Simulation summary

Calculations on HfTi2N3 (P-3m1) with PET-OMat-S (machine-learned potential) (remark: without LO-TO splitting) yield a maximum zone-center phonon frequency (no LO-TO splitting) of 543 cm-1. With PET-OMat-S (machine-learned potential), we obtain for rock-salt CaO (Fm-3m) (at 9 GPa) a volume of 13.2 Å3/atom. In experiments on CaO (Fm-3m) at ambient pressure, the volume is 13.95 Å³/atom (298 K, diffraction). Calculations on orthorhombic In4P3Sb (Amm2) with PET-MAD-S 1.6+D3(BJ) (machine-learned potential) yield a bulk modulus K of 60 GPa. Calculations on orthorhombic AlGaInAs3 (Imm2) with GGA-PBE yield a volume of 25.7 Å3/atom. Calculations on TaNbHfN3 (Amm2) with SevenNet-0 (machine-learned potential) (remark: without LO-TO splitting) yield a maximum zone-center phonon frequency (no LO-TO splitting) of 562 cm-1. Calculations on rhombohedral Pb5C3Ge2 (R3m) (P = 2 GPa) with PET-OMat-S (machine-learned potential) yield a volume of 23.1 Å3/atom. Calculations on zincblende tin carbide (F-43m) with B3LYP yield a computed smallest direct gap of 1.752 eV. Calculations on cubic SnSiO4 (F-43m) with GGA-PBEsol yield a lowest zone-centre optic mode frequency (negative when imaginary) of -123.2 cm-1.